crystal; symmetry; case; theory; mean atomic volume [Å³ per atom]; experimental value
Si2N; P42/mnm, #136; -; r²SCAN+SOC; 23; -
rhombohedral germanium monotelluride; -; uniaxial strain ∥ [1-100]: -3%; r2SCAN meta-GGA; 28; unstrained GeTe (Fm-3m): volume = 26.81 Å³/atom (diffraction)
wurtzite gallium(III) nitride; P63mc, #186; uniaxial strain ∥ [0001]: -3%; PET-OMAD-S (machine-learned potential); 11; unstrained GaN (P63mc): volume = 11.52 Å³/atom (diffraction)
B2NP; P3m1, #156; -1.5% isotropic strain within the (0001) plane; GFN1-xTB (tight binding); 9; -
Li2HI; P4/mmm, #123; -; DFT (PBEsol); 20; -
GaAlSb2; P-4m2; -1.2% biaxial strain in the (001) plane; DFT (PBEsol); 28; -
MoPt2-type VPt2; Immm; -; DFT (PBEsol); 14; volume = 14.39 Å³/atom (diffraction)
ordered ZnS0.5Te0.5; R3m, #160; -; PET-OMAD-S (machine-learned potential); 23; -
zirconium molybdenum germanide (ZrMoGe2); R-3m, #166; -; DFT (PBE); 19; -
hcp elemental silver; P63/mmc, #194; -; PET-OMAD-S (machine-learned potential); 17; volume = 17.81 Å³/atom (diffraction)
AlB2-type magnesium diboride; P6/mmm, #191; -; SevenNet-0 (machine-learned potential); 10; volume = 9.68 Å³/atom (diffraction)
hexagonal diamond silicon; -; uniaxial strain ∥ [11-20]: +1.6%; PET-OMAD-S (machine-learned potential); 20; unstrained Si (Fd-3m): volume = 20.02 Å³/atom (298 K, diffraction)
CaF2; Fm-3m; +2% biaxial strain in the (111) plane; PET-OMat-S (machine-learned potential); 14; unstrained CaF2 (Fm-3m): volume = 13.59 Å³/atom (diffraction)
white tin (tin); -; under 3 GPa pressure; DFT-LDA; 25; Sn (I41/amd) at ambient pressure: volume = 27.06 Å³/atom (298 K, diffraction)
lead cyanamide (PbCN2); R-3m, #166; -; DFT (PBEsol); 17; PbCN2 (Pna21): volume = 15.75 Å³/atom (diffraction)
hexagonal palladium monotelluride; -; -; DFT (PBE); 22; volume = 21.17 Å³/atom (diffraction)
Ti-Rh-Cu-Al compound TiRhCuAl; P4mm, #99; -; DFT (PBE); 14; -
hexagonal close-packed aluminum; -; -; DFT (PBE); 17; Al (Fm-3m): volume = 16.60 Å³/atom (diffraction)
Ir2CuAl; P4/mmm; -; DFT-LDA; 13; -
Ru-Rh compound RuRh; P4/mmm, #123; -; r2SCAN meta-GGA; 14; -
cubic boron arsenide; -; -1.2% isotropic strain within the (111) plane; GFN1-xTB (tight binding); 13; unstrained BAs (F-43m): volume = 13.63 Å³/atom (diffraction)
AlBAs2; P-4m2; +1% biaxial strain in the (001) plane; r2SCAN meta-GGA; 18; -
2H-silicon carbide; -; uniaxial strain ∥ [0001]: +2.4%; PET-MAD-S 1.6 (machine-learned potential); 11; unstrained SiC (P63mc): volume = 10.34 Å³/atom (diffraction)
LaAuGe; P63mc; -; DFT (PBE); 24; volume = 23.45 Å³/atom (diffraction)